Calculated properties

AlB2P3 in P3m1, at 4 GPa by PBEsol -> V/N 13.7 A^3/atom
CaInO2I in C2/m by r²SCAN+D3(BJ)-ATM -> V/N 20.4 A^3/atom
L12 Ni₃Ge in Pm3̄m by r²SCAN+rVV10 -> V/N 10.9 A^3/atom
fluorite-type SrCl2 in Fm-3m by r2SCAN -> V/N 28.5 A^3/atom; vs expt.: volume 28.30 Å³/atom (diffraction)